DFT results

Crystal	Space group	System	Method	Remark	Result	experiment
LaAl2SiSn	P3m1	-	PBEsol	doubtful: two programs disagree under PBEsol	ρλ figure of merit for c-axis transport 74.55 10⁻¹⁶ Ω m²	-
AlGaTe5	I-4	-	SCAN+rVV10	-	atomic volume 31.6 Å^3/atom	-
rhombohedral LaCuO3	-	-	r²SCAN	-	min. optical phonon freq. at Γ (imag. as negative) 54.99 cm^-1	-
BaSrFe2O6	Fm-3m	-	PBEsol	-	K0 164 GPa	-
GaNbO4	I-4	+1% uniaxial strain along [110]	PBEsol+DMFT	-	highest long-lived on-site d-electron moment in the paramagnetic (PM) phase 0.061 μ_B; largest instantaneous d-electron local moment 1.388 μ_B	-
Fe1 Nb1 Ta1	Imma, #74	-	PBEsol	-	ΘD (elastic) 322.2 K	-
Al1 As1 Ga3 Sb3	Pm, #6	-	LDA	-	ΔEf -0.15 eV per atom	-
Al1 Ga2 P3	I-4m2, #119	-	evGW0@r2SCAN	-	calculated band gap 2.37 eV	-
Au1 Mg1 Zn2	I4/mmm, #139	-	PET-MAD-S 1.6 (machine-learned potential)	without LO-TO splitting	highest Γ-point phonon frequency 263 cm^-1	-
Mn1 Se1	R-3m, #166	-	r2SCAN+SOC	-	net magnetization 0.00 μB/atom	-
wulfenite (PbMoO4)	I41/a	-	r2SCAN+rVV10	-	atomic volume 14.7 Å^3/atom	volume = 14.88 Å³/atom (diffraction)
Al1 As2 Ga2 N1	Cm, #8	-	r²SCAN	-	atomic volume 18.9 Å^3/atom	-
CsRbTe	F-43m	-	r2SCAN+D3(BJ)-ATM	-	static dielectric constant 5.6	-
CuF3	R-3c	-1.2% biaxial strain in the (10-10) plane	PBEsol	-	min. optical phonon freq. at Γ (imag. as negative) 93.15 cm^-1	-
N3 Ti4	I4/mmm, #139	-	PET-MAD-S 1.6 (machine-learned potential)	-	VRH shear modulus G 139.1 GPa; isotropic Young's modulus in the Voigt–Reuss–Hill (VRH) scheme 343.5 GPa; C11 448.1 GPa; C12 100.8 GPa; C13 105.6 GPa; C33 420.8 GPa	-
Co1 Mn3	P6_3/mmc, #194	-	r²SCAN	doubtful: a missing or small moment may come from starting with too little spin, or none	min. optical phonon freq. at Γ (imag. as negative) 18.30 cm^-1	-